DFT results

With PW91, we obtain for VTaTi2C4 (C2/m, monoclinic) ((001) in-plane biaxial strain of -3%) a calculated band gap of 0.0 eV.
Calculations on ZnHgSeTe (P2, monoclinic) with DFT (PBEsol) yield a shortest distance from Zn to its first shell of neighbours of 2.411 Å and a longest distance from Zn to its first shell of neighbours of 2.797 Å.
Calculations on Al2PtRh (P4/mmm, tetragonal) with MACE-MPA-0 (machine-learned potential) yield an elastic constant C11 of 170.0 GPa, an elastic constant C12 of 190.8 GPa, an elastic constant C13 of 178.0 GPa, an elastic constant C33 of 243.8 GPa and an elastic constant C44 of 82.66 GPa.
Calculations on Sn3Ge3SeS2Te3 (Cm, monoclinic) with DFT-LDA (remark: doubtful: it includes the strain energy of another functional's geometry) yield a formation energy of -0.2 eV/atom.
With DFT (PBEsol), we obtain for Mn2Sr2O5 (Pbam, orthorhombic) (+1.5% (010) biaxial strain, out-of-plane dimension fixed) (remark: not the ground state) a magnetic moment of 0.9 μB/atom.
With DFT (PBEsol), we obtain for In2PSb (R-3m, rhombohedral) ((0001) in-plane biaxial strain of +1%) a lattice constant a of 3.971 Å, a lattice constant c of 20.96 Å, a density of 6.655 g/cm³, a mean distance to the nearest neighbour of 2.813 Å, a shortest distance from P to its first shell of neighbours of 2.738 Å and a longest distance from P to its first shell of neighbours of 2.738 Å.
With PET-OMat-S (machine-learned potential), we obtain for Ga2BiN3 (P3m1, trigonal) (remark: without LO-TO splitting) a highest zone-center phonon of 608 cm-1.
Calculations on CuGaTe2 (R3m) with DFT (PBE) yield a density of states within about 0.2 eV of the Fermi level of 0.207 states/eV per atom, a mean Fermi velocity of 3.596 10⁵ m/s and an energy relative to the I-42d structure of 52.73 meV/atom.
Calculations on GaAl2N3 (P3m1, trigonal) with DFT (PBEsol) yield a static dielectric constant of 9.
Calculations on AlGa2PAs2 (P3m1, trigonal) (+1% (0001) biaxial strain, out-of-plane dimension fixed) with DFT-LDA yield a calculated band gap of 0.5 eV.
Calculations on AuCoMg (Amm2, orthorhombic) (external pressure of 5 GPa) with DFT (PBEsol) yield a calculated band gap of 0.0 eV.
With DFT (PBE), we obtain for tetragonal MnCuAs ((001) in-plane biaxial strain of -1.5%) a calculated band gap of 0.0 eV.
Calculations on Al2AsSb (R3m) (+1% uniaxial strain along [11-20]) with DFT (PBEsol) yield a lowest optical phonon at the zone centre (negative if imaginary) of 55.79 cm⁻¹.
Calculations on YGaAl2N4 (P3m1) with GW (G0W0 from PBE) yield a calculated smallest direct gap of 3.464 eV.
Calculations on PbCdO2 (P4mm, tetragonal) (external pressure of 3 GPa) with DFT (PBE) yield a volume of 17 Å³/atom.
Calculations on Zn2CdMgO4 (Pm, monoclinic) ((001) in-plane biaxial strain of +1.6%) with DFT (PBE) yield a hole mass (harmonic mean over directions) of 0.523 m_e, an energy relative to the unstrained cell of 3.132 meV/atom and a mean in-plane stress, positive in tension of 2.460 GPa.
Calculations on Sn2GeSi (Pmm2, orthorhombic) (+1.5% (100) biaxial strain, out-of-plane dimension fixed) with r2SCAN meta-GGA yield a density of states within about 0.2 eV of the Fermi level of 0.043 states/eV per atom, an energy relative to the unstrained cell of 5.212 meV/atom and a mean in-plane stress, positive in tension of 2.034 GPa.
With DFT (PBEsol), we obtain for GeSi5N8 (Pm, monoclinic) ((001) in-plane biaxial strain of -2%) an electron effective mass of 0.79 m_e.
With optB88-vdW, we obtain for SnSi4C5 (R3m, rhombohedral) a hole mass (harmonic mean over directions) of 0.615 m_e.
With PET-OMAD-S+D3(BJ) (machine-learned potential), we obtain for monoclinic indium(II) selenide (C2/m, monoclinic) a volume of 24 Å³/atom.
Calculations on Ni3Pt3Fe2 (P4mm, tetragonal) (-1% strain applied along the [001] axis) with MACE-MPA-0 (machine-learned potential) yield an energy relative to the unstrained cell of 0.728 meV/atom and a uniaxial stress, positive in tension of -1.753 GPa.
Calculations on NbN (Fm-3m) with MACE-MPA-0 (machine-learned potential) yield a shear modulus (Hill average) of 63.73 GPa, a Young's modulus (Hill average) of 179.8 GPa, an elastic constant C11 of 635.3 GPa, an elastic constant C12 of 184.8 GPa, an elastic constant C44 of 17.09 GPa and a Poisson's ratio (Hill average) of 0.410. Experiment gives it a shear modulus of 165 GPa (Voigt average of elastic constants measured by neutron scattering), a Young's modulus of 360 GPa (cubic, 298 K), a C11 of 608 GPa (295 K, neutron scattering), a C12 of 134 GPa (295 K, neutron scattering), a C44 of 117 GPa (295 K, neutron scattering) and a Poisson's ratio of 0.26 (sound velocity).
With DFT (PBE), we obtain for BST 50/50 (Pm, monoclinic) (-3% strain applied along the [100] axis) (remark: doubtful) an electron effective mass of 0.64 m_e.
With r2SCAN meta-GGA, we obtain for a 2D slab of VSn2Se6 a magnetic moment of 0.1 μB/atom.